Calculated properties

crystal; space group; system; measured; functional; remark; result
MgKSb; P4/nmm; -; -; HSE06@PBE; -; calculated E_gap 1.9 eV
ordered CuGa0.5Al0.5O2; P-3m1; -1.2% biaxial strain in the (0001) plane; -; DFT-PBEsol; without LO-TO splitting; highest optical phonon frequency at Γ 782 cm-1
Cs2CuAlI6; P4/mmm; -; -; DFT-PBE; -; ΔH_f -0.9 eV per atom
Cu2Co2PtIr; P3m1; +0.5% uniaxial strain along [0001]; -; DFT-PBEsol; -; "density of states within about 0.4 eV of the Fermi energy 1.016 states/eV per atom; spin polarization around the Fermi energy -45.32 %; highest spin magnetic moment among all atomic sites 1.740 μ_B; E_strain 0.286 meV per atom; uniaxial tensile stress (negative in compression) 1.638 GPa"
IrPtCo2Si4; Pm; -; -; DFT-PBEsol; -; calculated E_gap 0.0 eV
Ni3Rb2S4; Fmmm; -1.5% uniaxial strain along [010]; -; DFT-PBEsol; -; electron effective mass 1.05 m₀
L10 FeNi; P4/mmm; -0.5% uniaxial strain along [100]; -; MACE-MPA-0 (machine-learned potential); -; "E_strain 0.231 meV per atom; uniaxial tensile stress (negative in compression) -1.310 GPa"
RuNb; R-3m; -; RuNb (P4/mmm): volume 15.21 Å³/atom (diffraction); SevenNet-l3i5 (machine-learned potential); -; cell volume per atom 16 A^3/atom
SnSe; -; sheet; -; DFT (LDA); -; ΔH_f -0.3 eV per atom
Ni9PtFeMn; P3m1; -; -; DFT-PBE; doubtful: it includes the strain energy of another functional's geometry; ΔH_f -0.1 eV per atom
CoMoSiGe; Pmm2; on the lattice of MoRuSiGe; -; DFT-PBEsol; -; net magnetization 0.0 μ_B/atom
Ti3Al; P63/mmc; -2.25% biaxial strain in the (0001) plane; -; EAM (force field); -; "E_strain 14.30 meV per atom; average in-plane stress (tensile positive) -6.270 GPa"